Within DFT (LDA), a neutral gallium vacancy (site 2 of 4) in Ga4SSe3 [Pmc2_1, orthorhombic] (32-atom supercell) (remark: doubtful: the moment doesn't fit the electron count, so bands are partly filled on this k-mesh) is found to have a calculated widest gap near the Fermi level of 0.843 eV and a calculated gap between filled and empty levels of 0.000 eV.
Neutral yttrium on the magnesium site in MgO4Y2 [Imma, orthorhombic] (28-atom supercell) was studied in optB86b-vdW, where its calculated widest gap near the Fermi level equals 3.686 eV and its calculated gap between filled and empty levels equals 0.000 eV.
Within N12, chlorine substituting for sulfur in SSeSn [F-43m, cubic] (on 1 of 16 sublattice sites) is found to have a calculated widest gap near the Fermi level of 0.725 eV and a calculated gap between filled and empty levels of 0.000 eV. Experiment gives SSeSn (alloy, P-3m1) a band gap of 1.59 eV (nanostructure, diffuse reflectance).
Scandium substituting for lutetium in LuO2 [C2/m, monoclinic] (on 1 of 8 sublattice sites) was studied in DFT-PBEsol, where its calculated widest gap near the Fermi level equals 3.635 eV and its calculated gap between filled and empty levels equals 3.635 eV.
Na6P4W [P6_3mc, hexagonal] was studied in HISS, where its calculated widest gap near the Fermi level equals 2.110 eV and its calculated gap between filled and empty levels equals 2.110 eV.
Rh substituting for Sn in cubic BaSnO3 [Pm-3m] (1 in 8) was studied in rev-vdW-DF2, where its calculated widest gap near the Fermi level equals 0.584 eV and its calculated gap between filled and empty levels equals 0.000 eV. In the lab, undoped BaSnO3 (Pm-3m) shows a band gap of 3.15 eV (powder, diffuse reflectance).
Within DFT-r2SCAN, neutral strontium on the potassium site (site 1 of 2) in Cl6K2SnSr [R3, rhombohedral] (30-atom supercell) is found to have a calculated widest gap near the Fermi level of 2.028 eV and a calculated gap between filled and empty levels of 1.551 eV.
Within r2SCANh, In4Al7GeP12 [P1] (middle pair) is found to have a calculated widest gap near the Fermi level of 1.230 eV and a calculated gap between filled and empty levels of 0.801 eV.
Cd substituting for Si in orthorhombic SiSe2 [Ibam] (1 in 12) was studied in rVV10 (remark: doubtful: the moment doesn't fit the electron count, so bands are partly filled on this k-mesh), where its calculated widest gap near the Fermi level equals 1.196 eV and its calculated gap between filled and empty levels equals 0.000 eV. In experiments on undoped SiSe2 (phase not stated), the band gap is 2.4 eV.
Within SCAN, a neutral oxygen interstitial in Li4N2Zn [R-3m, rhombohedral] (28-atom supercell) is found to have a calculated widest gap near the Fermi level of 1.330 eV and a calculated gap between filled and empty levels of 1.330 eV.
N substituting for O (site 2 of 2) in CuAsO4 [C2/c] (6.25% N) was studied in LDA+U, where its calculated widest gap near the Fermi level equals 0.712 eV and its calculated gap between filled and empty levels equals 0.712 eV.
Within mBEEF, CsMg2NaSb2 [P4mm, tetragonal] is found to have a calculated widest gap near the Fermi level of 1.282 eV and a calculated gap between filled and empty levels of 1.282 eV.
Within HSE12, Sn substituting for Ti in a sheet of ZrTi3Se8 (1 in 9) is found to have a calculated widest gap near the Fermi level of 0.634 eV and a calculated gap between filled and empty levels of 0.634 eV.
Antimony substituting for sulfur (next to 4 Zn) in Mg3S2Se5Zn4 [R3m, rhombohedral] (on 1 of 6 sublattice sites) was studied in DFT-HSE06, where its calculated widest gap near the Fermi level equals 1.088 eV, its calculated gap between filled and empty levels equals 0.714 eV, its net spin moment of the cell equals 1 μB and its largest spin moment on one atom equals 0.280 μB.
Within SCAN0, neutral copper on the arsenic site in As2Cu3K3 [R-3m, rhombohedral] (32-atom supercell) is found to have a calculated widest gap near the Fermi level of 1.850 eV and a calculated gap between filled and empty levels of 1.850 eV.
8H-zinc sulfide [P6_3mc, hexagonal] was studied in DFT-HSE06, where its calculated widest gap near the Fermi level equals 3.417 eV and its calculated gap between filled and empty levels equals 3.417 eV. In the lab, it shows a band gap of 3.83 eV (8H).
Within DFT-HSE06, Te substituting for Se (next to 4 Mg) in Mg4PbSe5 [Imm2] (10% Te) is found to have a calculated widest gap near the Fermi level of 2.214 eV and a calculated gap between filled and empty levels of 2.214 eV.
A neutral fluorine interstitial in BiLaO6Sc2 [Pmm2, orthorhombic] (30-atom supercell) was studied in DFT-HSE06, where its calculated widest gap near the Fermi level equals 3.001 eV, its calculated gap between filled and empty levels equals 1.002 eV, its net spin moment of the cell equals 1 μB and its largest spin moment on one atom equals 0.178 μB.
Indium substituting for gallium (next to 3 As and 1 Sb) in Al2As3Ga5Sb4 [Imm2, orthorhombic] (on 1 of 10 sublattice sites) was studied in r2SCAN+SOC, where its calculated widest gap near the Fermi level equals 0.288 eV and its calculated gap between filled and empty levels equals 0.288 eV.
A neutral oxygen vacancy (2-fold site) in Li2SO4 (lithium sulfate) [Cmcm, orthorhombic] (42-atom supercell) was studied in DFT-HSE06, where its calculated widest gap near the Fermi level equals 7.423 eV and its calculated gap between filled and empty levels equals 7.423 eV.
Within DFT-HSE06, germanium substituting for oxygen (site 3 of 4) in beta-strontium orthosilicate (on 1 of 16 sublattice sites) is found to have a calculated widest gap near the Fermi level of 2.221 eV and a calculated gap between filled and empty levels of 2.221 eV.
In2S3 [R-3c] was studied in HSEsol, where its calculated widest gap near the Fermi level equals 1.290 eV and its calculated gap between filled and empty levels equals 1.290 eV. Measurements on In2S3 (β, I41/amd) find a band gap of 2.0 eV (direct).
IrO6RuSr [P312, trigonal] was studied in r2SCANh (remark: doubtful), where its calculated widest gap near the Fermi level equals 1.188 eV, its calculated gap between filled and empty levels equals 1.188 eV and its largest spin moment on one atom equals 1.909 μB.
Within DD-RSH-CAM, nitrogen substituting for oxygen (4-fold site) in As2Ni2O8Sr [R-3, rhombohedral] (on 1 of 32 sublattice sites) is found to have a calculated widest gap near the Fermi level of 4.318 eV, a calculated gap between filled and empty levels of 4.318 eV, a net spin moment of the cell of 17 μB and a largest spin moment on one atom of 1.852 μB.